crystal  space group  case  theory  remark  result  experiment
ordered Hf0.5Zr0.5  No. 187  superlattice, 3/3 stacking  PBE  -  volume 22.9 Å^3/atom  -
ordered BeI0.5Br1.5  No. 8  -  PET-OMat-S+D3(BJ) (machine-learned potential)  -  polycrystalline shear modulus in the Voigt-Reuss-Hill approximation 5.80 GPa; E_Hill 14.57 GPa; highest zone-center phonon frequency of the computed cell 571.1 cm-1; Hill-averaged Poisson ratio 0.257  -
Pt2BiSn  No. 187  -  PBE  -  ρ 13.38 g/cm3; mean distance to the closest neighbouring atom 2.782 Å; a-axis length 4.304 Å; cell length c 5.555 Å; Pt–neighbour distance averaged over the 8 closest atoms 2.829 Å  -
ordered Cd0.5Hg0.5S  No. 31  -  GLLB-SC  -  average electron effective mass 0.10 m_e  -
B2 CuPd  No. 221  superlattice, 1/1 stacking  PET-OMat-S (machine-learned potential)  -  volume 13.6 Å^3/atom  CuPd (Pm-3m): volume 13.34 Å³/atom (diffraction)
PtNiGe2  No. 26  -  PET-OMat-S (machine-learned potential)  -  volume 15.2 Å^3/atom  -
TmFe2Ge2  No. 139  -  PBEsol  -  magnetization M 0.73 μ_B/atom  -
Bi2S3  -  2D slab, parallel-stacked bilayer, S on top of S  r2SCAN+D3(BJ)  -  IP 6.49 eV  -
MgZnSnSiO6  No. 146  superlattice, 2/2 stacking  PBEsol  -  E_f -2.18 eV atom⁻¹  -
In2GaAlAs4  No. 25  -  LDA  doubtful: the gap is so narrow that the bands may be inverted  average electron effective mass 0.03 m_e  -
MoWS3Se  No. 156  superlattice, 2/2 stacking  PBE+D3(BJ)  -  reciprocal of the direction-averaged inverse hole effective mass 0.772 m_e  -
TiTa2VC2  No. 6  -  PET-MAD-S 1.6 (machine-learned potential)  -  polycrystalline shear modulus in the Voigt-Reuss-Hill approximation 110.7 GPa; E_Hill 282.3 GPa; Hill-averaged Poisson ratio 0.276; polycrystalline longitudinal elastic wave velocity v_l 5.853 km s⁻¹; transverse acoustic velocity v_T in polycrystalline form 3.257 km s⁻¹; Debye temperature Θ_D from the average sound velocity 460.9 K  -